DFT results

According to rMS-RPBEl, Pd2Hf3Si4 (space group C2/m) (remark: doubtful: it includes the strain energy of another functional's geometry) has an energy of formation of -0.74 eV/atom.
At the PBEsol level, substitutional calcium on the sodium site (CaNa) in Fr2NaAlCl6 (space group Fm-3m) (1-in-4 replacement) shows a substitution energy of 0.38 eV.
According to HSE06, a (110) slab of rocksalt scandium monoselenide (film thickness 3.8 Å) has a work function of 3.08 eV.
According to r2SCAN, In4S2SeTe3 (space group Imm2) has an energy of formation of -0.32 eV/atom.
When YAuSi (P63mc) is measured, the volume is 20.03 Å³/atom (diffraction). According to PET-OMAD-S (machine-learned potential), YAuSi (space group P63mc) has a volume of 20.1 Å³/atom.
At the r2SCAN level, a (110) thin film of RhPtPd2Ga2 (about 7 Å thick, orientation given in the ordered crystal's axes, with indium in place of the outermost gallium) shows a calculated band gap of 0.00 eV.
According to HSE06, a (001) slab of ReO3-type calcium zirconium hexafluoride (film thickness 8.5 Å) has a calculated smallest direct gap of 9.102 eV.
At the r2SCAN level, HfZrNi12Sb2 (space group I4/mmm) shows a volume of 12.6 Å³/atom.
At the r2SCAN level, substitutional arsenic on the oxygen site (AsO) in double perovskite MgLa2GeO6 (1-in-18 replacement) (remark: doubtful) shows a net spin moment of the cell of 0.125 μB and a largest spin moment on one atom of 0.043 μB.
At the B1WC level, substitutional arsenic on the magnesium site (AsMg) in MgAl2O4 (magnesium aluminium oxide) (space group Cmcm) (1-in-6 replacement) shows a calculated widest gap near the Fermi level of 2.867 eV, a calculated gap between filled and empty levels of 1.977 eV, a net spin moment of the cell of 1 μB and a largest spin moment on one atom of 0.458 μB.
According to PET-OMat-S (machine-learned potential), Ti6In2N (space group Fm-3m) has a shear modulus (Hill average) of 43.91 GPa, a Young's modulus (Hill average) of 117.8 GPa, an elastic constant C11 of 150.3 GPa, an elastic constant C12 of 110.1 GPa, an elastic constant C44 of 73.51 GPa and a Poisson's ratio (Hill average) of 0.341.
According to BLYP, SrPdIn2Ga2 (space group Cmc2_1) (remark: doubtful: it includes the strain energy of another functional's geometry) has an energy of mixing from SrPdIn4 and SrPdGa4 in the Cmcm structure of 23.98 meV/atom.
At the PBEsol level, substitutional iron on the silicon site (FeSi) in CaF2-type cobalt disilicide (1-in-32 replacement) shows a substitution energy of 1.21 eV.
At the PBEsol level, a neutral vacant gallium site (VGa) (8-fold site) in CaRhGa3 (space group I4mm) (supercell size: 25 atoms) shows a density of states within about 0.4 eV of the Fermi level of 0.523 states/eV per atom.
According to HSE06, a (010) slab of MoNiB2 (space group P2_1/m) (film thickness 7.6 Å) has a calculated band gap of 0.00 eV.
At the HSE06 level, substitutional tantalum on the aluminum site (TaAl) in scandium orthoaluminate perovskite (space group Pnma) (25% Ta-doped) shows a lattice constant a of 5.437 Å, a lattice constant b of 7.184 Å, a lattice constant c of 4.993 Å, a mean distance from the doped site to its 6 nearest neighbours of 2.054 Å and a change in volume per atom of 5.301 %.
At the r2SCAN level, Na2AgP (space group Cmcm) shows a lattice constant a of 8.619 Å, a lattice constant b of 7.153 Å and a lattice constant c of 5.568 Å.
According to HSE06, the neutral zinc self-interstitial (Zn(i)) in Cd2Zn4S3Se3 (space group P3m1) (pure-element reservoirs, 48-atom supercell) (remark: doubtful: it includes the strain energy of another functional's geometry) has a defect formation energy of 2.68 eV.
According to r2SCAN, substitutional iron on the zinc site (FeZn) (site 2 of 2) in MgCd2Zn2O5 (space group Cm) (1-in-6 replacement) has a lattice constant a of 11.12 Å, a lattice constant b of 3.335 Å, a lattice constant c of 8.337 Å, a mean distance from the doped site to its 4 nearest neighbours of 1.905 Å and a change in volume per atom of 0.564 %.
At the PBEsol level, a (11-20) slab of ScZnIn (space group P6_3mc) (film thickness 6.7 Å) shows a density of states within about 0.2 eV of the Fermi level of 0.897 states/eV per atom.
At the HSE06 level, YbBi2O4I (space group P4/mmm) shows a density of states within about 0.4 eV of the Fermi level of 0.421 states/eV per atom.
According to AM05, a (001) thin film of CoNi2 (slab thickness of about 10 Å) has a density of states within about 0.2 eV of the Fermi level of 1.496 states/eV per atom and a largest spin moment on one atom of 1.910 μB.
According to r2SCAN+SOC, the (10-10) surface of La3PdGa3Ge2 (space group P-62m) (6.3 Å film) (remark: doubtful: it includes the strain energy of another functional's geometry) has a surface energy of 0.87 J/m2.
At the HISS level, a neutral Zr vacancy in MgSc2ZrO (space group P4/mmm) (40-atom cell) shows a density of states within about 0.4 eV of the Fermi level of 0.517 states/eV per atom.